Simulation summary

HfSnS2Se2, sheet, -0.8% biaxial strain in its plane / vdW-DF-C09 / work function: 6.07 eV
6H-ZnS, +1.6% biaxial strain parallel to (0001), zero out-of-plane strain / DFT-PBEsol / mean distance to the nearest neighbour: 2.339 Å / shortest distance from Zn to its first shell of neighbours: 2.337 Å / longest distance from Zn to its first shell of neighbours: 2.349 Å
VAgK2S4 (Fddd) / revPBE / formation energy: -1.04 eV/atom
Al2SeS (P-3m1) / PW91 / calculated band gap: 1.22 eV
57R-SiC / DFT-PBE / formation energy: -0.27 eV/atom [measured: SiC (phase not stated): formation enthalpy -65.29 kJ/mol (298.15 K)]
antiperovskite SnCo3C (Pm-3m), spin-polarized, FM / DFT (LDA) / density of states within about 0.2 eV of the Fermi level: 0.989 states/eV per atom / spin polarisation near the Fermi level: 14.09 % / largest spin moment on one atom: 0.240 μB
WS2 (P6_3/mmc), +2.4% strain along the [11-20] axis, no transverse cell relaxation / optB86b-vdW / calculated band gap: 0.87 eV [measured: unstrained WS2 (P63/mmc): band gap 1.35 eV (indirect, bulk)]
MoWN2 (Pmm2), ε_biax = -1% in the (100) plane / DFT-PBE / calculated band gap: 0.00 eV
TiHfMgO5 (Amm2) / DFT-PBEsol / bulk modulus: 161 GPa
HgPbSe2, freestanding sheet, biaxial in-plane strain ε = +1.5% / PET-MAD-S 1.6 (machine-learned potential) / lowest optical phonon at the zone centre (negative if imaginary): 11.75 cm⁻¹
HfNi2Si2 (I4/mmm), +3% biaxial strain in the (100) plane, other dimensions held / PET-MAD-S 1.6 (machine-learned potential) / energy relative to the unstrained cell: 27.77 meV/atom / mean in-plane stress, positive in tension: 10.44 GPa
Al3PAs2 (P3m1), ε_biax = +1.2% in the (0001) plane / DFT-PBEsol / strain normal to the (0001) plane: -0.642 %
TiPbCSn (P3m1), at 1 gigapascals / DFT (LDA) / density of states within about 0.2 eV of the Fermi level: 0.748 states/eV per atom / spin polarisation near the Fermi level: 9.98 % / largest spin moment on one atom: 0.677 μB
Al2PtRh (P4/mmm) / r2SCAN+rVV10 / density of states within about 0.2 eV of the Fermi level: 0.383 states/eV per atom / mean Fermi velocity: 6.095 10⁵ m/s
CdS (P6_3mc), ε_biax = -0.5% in the (10-10) plane / DFT (LDA) / hole mass (harmonic mean over directions): 0.260 m_e / energy relative to the unstrained cell: 0.321 meV/atom / mean in-plane stress, positive in tension: -0.421 GPa [measured: unstrained CdS (wurtzite, zincblende): hole mass 0.8 m_e (300 K)]
NbRuCo (Imma), +2% biaxial strain in the (100) plane / DFT-PBEsol / lattice constant a: 4.707 Å / lattice constant b: 5.081 Å / lattice constant c: 7.037 Å / density: 9.983 g/cm³ / mean distance to the nearest neighbour: 2.542 Å / shortest distance from Co to its first shell of neighbours: 2.353 Å
GaFe3N (Pm-3m) / DFT-PBEsol / lowest optical phonon at the zone centre (negative if imaginary): 155.2 cm⁻¹
NbTaScLuO8 (P2) / DFT-PBEsol / lattice constant a: 4.912 Å / lattice constant b: 5.673 Å / lattice constant c: 5.146 Å / density: 7.207 g/cm³ / mean distance to the nearest neighbour: 1.958 Å / β of the conventional cell: 92.54 °
SnPb4S2Te3 (C2/m) / DFT (LDA) (remark: doubtful: it includes the strain energy of another functional's geometry) / formation energy: -0.39 eV/atom
GaSe, freestanding sheet, uniaxial ΔL/L0 = +1.5% along the in-plane direction orthogonal to a shortest lattice vector / r2SCAN+D3(BJ)-ATM (remark: without LO-TO splitting) / highest zone-center phonon: 308 cm-1
LiAlI4 (I41md) / DFT (LDA) (remark: doubtful: it includes the strain energy of another functional's geometry) / energy relative to the P-4m2 order: -119.5 meV/atom
otavite (CdCO3) (R-3c), ε_biax = +4.5% in the (0001) plane / CHGNet 0.3.0 (machine-learned potential) / energy relative to the unstrained cell: 15.04 meV/atom / mean in-plane stress, positive in tension: 4.644 GPa
HfMg2GeO6 (R3), ε_biax = +1.5% in the (0001) plane / DFT-PBE / energy relative to the unstrained cell: 5.449 meV/atom / mean in-plane stress, positive in tension: 5.444 GPa
hcp Cd (P6_3/mmc), ε_biax = +2% in the (0001) plane / DFT-PBE / volume: 23.1 Å³/atom [measured: unstrained Cd (P63/mmc): volume 21.59 Å³/atom (diffraction)]
ZrHfS4, freestanding sheet / PBE+SOC / electron affinity: 5.24 eV
MoCrC2 (R-3m), ε_biax = -2% in the (0001) plane / MACE-MPA-0 (machine-learned potential) / volume: 9.2 Å³/atom
Al3Sc3YN7 (R3m), ε_biax = +1.2% in the (0001) plane / PET-MAD-S 1.6 (machine-learned potential) / energy relative to the unstrained cell: 4.699 meV/atom / mean in-plane stress, positive in tension: 5.896 GPa
Al2PAs (R3m), ε_biax = +1% in the (0001) plane / DFT-PBEsol / lowest optical phonon at the zone centre (negative if imaginary): 86.25 cm⁻¹ / mean electronic relative permittivity: 8.960
Ni4Fe3YO12 (Im-3) / PBE+U / largest spin moment on one atom: 3.670 μB
ErZr2NbNi8 (R3m) / DFT-PBE / volume: 14.0 Å³/atom
BiSb3Se4Te2, freestanding sheet, biaxial in-plane strain ε = -1.6% / HSE06@PBE / calculated band gap: 1.38 eV
SnPb3Se4 (P4/mmm) / DFT-PBE / volume: 29.5 Å³/atom